DFT results

orthorhombic tungsten titanium oxide (WTiO4) in Pnc2, No. 30 by RPBE -> volume 11.2 Å³ per atom
B1 scandium monosulfide, +0.75% (110) biaxial strain by BLYP -> volume 19.0 Å³ per atom; vs experimental value: unstrained ScS (Fm-3m): volume = 17.23 Å³/atom (diffraction)
cubic dinickel silicide in Fm-3m, No. 225 by GFN1-xTB (tight binding) -> volume 14.1 Å³ per atom; vs experimental value: Ni2Si (P63/mmc): volume = 10.22 Å³/atom (diffraction)
Mg2AsCl in R3m, -1.5% biaxial strain in the (0001) plane by PET-OMat-S+D3(BJ) (machine-learned potential) -> volume 25.1 Å³ per atom
trigonal Li2Ga2Se3Te in P3m1, No. 156 by DFT-LDA -> volume 22.4 Å³ per atom
monoclinic Pt4GeSi3 in Pm, No. 6, -0.5% uniaxial deformation along [010] by MACE-MPA-0 (machine-learned potential) -> volume 15.5 Å³ per atom
trigonal magnesium beryllium oxide (MgBe3O4) in P3m1, No. 156 by PBE+D3(BJ) -> volume 8.1 Å³ per atom
trigonal SnSi7C8 in P3m1, No. 156, -1.6% (0001) biaxial strain by r²SCAN -> volume 10.7 Å³ per atom